Simulation summary

At the r²SCAN level, the (100) surface of IrPt3Si2 (space group Pmmm) shows a workfunction of 5.14 eV.

At the HSE level, Al4N5Sc (space group R3m) shows a theoretical energy gap of 4.50 eV. As measured, Al0.8Sc0.2N (alloy, P63mc) has a band gap of 5.0 eV (film, absorption edge from spectroscopic ellipsometry).

According to r²SCAN, Ir2Ti (space group Cmmm) has a magnetic moment of 0.00 μB/atom.

According to r²SCAN, Ge9Pd25 (space group P-3) has a magnetic moment of 0.00 μB/atom.

According to r²SCAN, FePd (iron palladium) (space group P4/mmm) has a modulus of elasticity in shear of 46 GPa and a Young modulus of 126 GPa.

At the r²SCAN level, β-bismuth niobate shows a mean atomic volume of 13.8 Å3/atom. Experimentally, it has a volume of 13.55 Å³/atom (diffraction).

According to r²SCAN, Cu4V3 (space group I4/mmm) has a modulus of elasticity in shear of 66 GPa and a Young modulus of 173 GPa.

According to the study of a defect (r²SCAN, along one configuration coordinate), carbon incorporated on the nitrogen sublattice (C_N) in MgN4SiZnZr (space group Pc) has a RT width of the acceptor PL band of 0.51 eV and a defect Huang-Rhys factor S of 8.3.

According to GGA-PBEsol, the (001) surface of KHf2TiN4 (space group Pm) has a specific surface energy of 0.48 J/m2.

At the r²SCAN level, the (001) surface of F3H2PZn2 (space group Pmmn) shows a specific surface energy of 0.07 J/m2.

According to HSE, Al2O3 (aluminum oxide) (space group P-31m) has a theoretical energy gap of 4.42 eV. When Al2O3 (phase not stated) is measured, the band gap is 8.7 eV.

According to LDA, Pd7Te2 (space group R-3) has a formation energy from the elements of -0.25 eV/atom.

According to r²SCAN+rVV10, the (0001) surface of AlCoTe3 (space group R3m) (spin-paired calculation) (remark: may be polar) has a specific surface energy of 0.21 J/m2.

According to the study of adsorption in HSE06 (starting from r²SCAN's structures), the (001) surface of W3Ge (space group P4/nmm) has a DFT-HSE06 adsorption energy of atomic hydrogen of -0.08 eV.

At the r²SCAN level, O12TaV3Zn2 (space group P1) shows a formation energy from the elements of -2.42 eV/atom.

At the r²SCAN+rVV10 level, the (010) surface of Ag2BaS4Si (space group I222) (remark: perhaps lowered by a distortion) shows a specific surface energy of 0.52 J/m2.

At the r²SCAN+rVV10 level, MgZn8As2Se6 (space group Imm2) shows a formation energy from the elements of -0.67 eV/atom.

At the r²SCAN level, the (11-21) surface of Al19Co8Li9 (space group P-31m) (spin-paired calculation) shows a specific surface energy of 1.36 J/m2.

According to r²SCAN, AlCr2O6V (space group R3) has a mean atomic volume of 9.5 Å3/atom.

According to r²SCAN, B2Ca3N4 (space group Pm-3m) has a mean atomic volume of 14.1 Å3/atom.

According to r²SCAN+rVV10, NbMoSi4 (space group P4/mmm) has a theoretical density of 5.99 g/cm3, a decomposition energy (negative if stable) of 62 meV/atom, a cohesive energy (E_coh) of 5.81 eV/atom and a D(EF) of 0.21 per eV per atom.

At the r²SCAN+U+rVV10 level, CuO6Sr3 (space group P2_1/c) shows a mean atomic volume of 14.4 Å3/atom.

At the the study of a defect in DD-RSH-CAM (with r²SCAN's lattice and size correction) level, nitrogen incorporated on the oxygen sublattice (N_O) in delta-strontium metasilicate shows a DD-RSH-CAM donor ionization energy of 5.71 eV, a DD-RSH-CAM acceptor transition level of the defect relative to the valence band maximum of 4.32 eV and a deepest defect level from the nearest band edge (DD-RSH-CAM) of 4.24 eV.

At the r²SCAN level, Si2TcTi2 (space group P4/mbm) shows a bulk modulus B of 185 GPa.

At the r²SCAN level, Cs3Na2O18Ti8 (space group Pm) shows a mean atomic volume of 14.4 Å3/atom.

At the r²SCAN+rVV10 level, the (100) surface of Lu2Y2C3 (space group I213) (atoms: as cut) shows a semilocal IP of 3.73 eV and a CBM depth below vacuum (semi-local functional) of 2.98 eV.

At the r²SCAN level, CaPoO3 (space group R-3) shows a theoretical density of 6.40 g/cm3, a decomposition energy (negative if stable) of -12 meV/atom and a cohesive energy (E_coh) of 4.56 eV/atom.

At the r²SCAN level, K2Sc6S9 (space group P-31m) shows a theoretical density of 2.76 g/cm3, a decomposition energy (negative if stable) of 41 meV/atom, a cohesive energy (E_coh) of 5.17 eV/atom and a D(EF) of 0.30 per eV per atom.

At the GGA-PBEsol level, CuNbSe2 (space group Pnnm) (compare: mixture) shows a V_PBEsol of 18.15 Å3/atom and a formation energy calculated with the PBEsol functional of -0.643 eV/atom.

According to r²SCAN+rVV10, PdS2 (palladium disulfide) (space group C2/c) has a magnetic moment of 0.00 μB/atom.

According to r²SCAN+rVV10, the (111) surface of In2PdRh (space group Fm-3m) has a specific surface energy of 1.40 J/m2.

According to r²SCAN+rVV10, CuNi3Te8 (space group P-3m1) has a bulk modulus B of 58 GPa.